Simulation summary

At the LAK level, Tl6SeI4 (P4/mnc) shows a unit-cell parameter a of 9.611 Å and a lattice parameter c of 10.096 Å. In experiments on it, a = 9.18, c = 9.68 Å.
At the revPBE+D3 level, CeSi (Pnma) shows an average volume per atom of 22 A^3/atom. Experiment gives CeSi (Pnma) a volume of 24.42 Å³/atom (diffraction).
According to PBEsol, cubic BaTiO3 (Pm-3m) has a ΔE_f of -3.2 eV atom⁻¹. Experiment gives BaTiO3 (P4mm) a formation enthalpy of -1659.8 kJ/mol, or -3.4405 eV/atom (298 K).
According to PBE+D3, antifluorite K2Te has a computed band-gap energy of 2.3 eV.
At the vdW-DF2 level, beta-brass (CuZn) (Pm-3m) shows an average volume per atom of 14 A^3/atom. Experiment gives CuZn (Pm-3m) a volume of 12.77 Å³/atom (diffraction).
According to BLYP, AgInTe2 (I-42d) has an average volume per atom of 38 A^3/atom. In experiments on AgInTe2 (I-42d), the volume is 33.02 Å³/atom (diffraction).
According to optB88-vdW, MoBr3 (Pmmn) has a Mo spin magnetic moment m_s of 1.56 μ_B.
At the r²SCANh, Reuss's bound, as under hydrostatic pressure level, sphene (CaTiSiO5) (C2/c) shows a bulk modulus K of 135 GPa. Experiment gives CaTiSiO5 (C2/c) a bulk modulus of 131.4 GPa (titanite A2/a, isothermal, high-pressure A2/a phase, fit to data above 3.6 GPa, K' fixed at 4, high-pressure X-ray diffraction).
According to BEEF-vdW, 2-MnP4 has a ΔE_f of -0.3 eV atom⁻¹.
According to optB88-vdW, LuCo3B2 (P6/mmm) has a magnetic moment of 0.0 μB/atom.
According to r²SCANh, Ba3Cr2O8 (R-3m) has a computed band-gap energy of 1.4 eV.
At the MS2 level, tetragonal Mn2Sb (P4/nmm) shows a unit-cell parameter a of 3.905 Å and a lattice parameter c of 6.416 Å. In the lab, Mn2Sb (P4/nmm) shows a = 4.078, c = 6.557 Å (tetragonal Cu2Sb-type).
According to G₀W₀@PBE, Ag2In2GeSe6 (Cc) (geometry: r2SCAN-rVV10) has a computed minimum direct band gap of 1.26 eV. In experiments on it, the optical gap is 1.55 eV (single crystal, 300 K, at fixed absorption level 300 cm-1, optical transmission).
According to r²SCAN+D4, HoMnO3 (P6_3cm) has a second-order elastic constant C33 of 351 GPa, a second-order elastic constant C44 of 104 GPa and a second-order elastic constant C66 of 59.4 GPa.
According to r²SCANh, Cs2ZnSn3Se8 (P2_12_12_1) (geometry: r2SCAN-rVV10) has a computed band-gap energy of 2.1 eV. As measured, it has a band gap of 2.12 eV (orthorhombic).
According to HSEsol, tetragonal Mn2B (I4/mcm) has a magnetic moment of 2.2 μB/atom.